First-principles data

Crystal, Symmetry, Case, Method, Volume [Å³ per atom], expt.
ordered Cd0.5Hg0.25Zn0.25S, P3m1, "P3m1-ordered, unlike-pair fraction 20%", PBEsol, 23.5, -
hexagonal-diamond Ge, P63/mmc, +1% uniaxial strain along [11-20], revPBE, 24.8, "unstrained Ge (Fd-3m): volume = 22.64 Å³/atom (298 K, diffraction)"
ZrTaCN, P4/mmm, -, r²SCAN, 11.6, -
zincite (zinc monoxide), -, -, PBE, 12.5, "volume = 11.90 Å³/atom (298 K, diffraction)"
ordered AlAs0.5Sb0.5, R3m, +0.8% isotropic strain within the (10-10) plane, PBEsol, 26.3, -
Ga5AlN5P, Cm, under uniaxial strain of +0.5% in the [010] direction, r²SCAN+rVV10, 12.5, -
TlBPAs, R3m, -, PET-OMAD-S (machine-learned potential), 19.7, -
ordered PtGe0.5Si0.5, P2_1/m, -, PBE, 16.2, -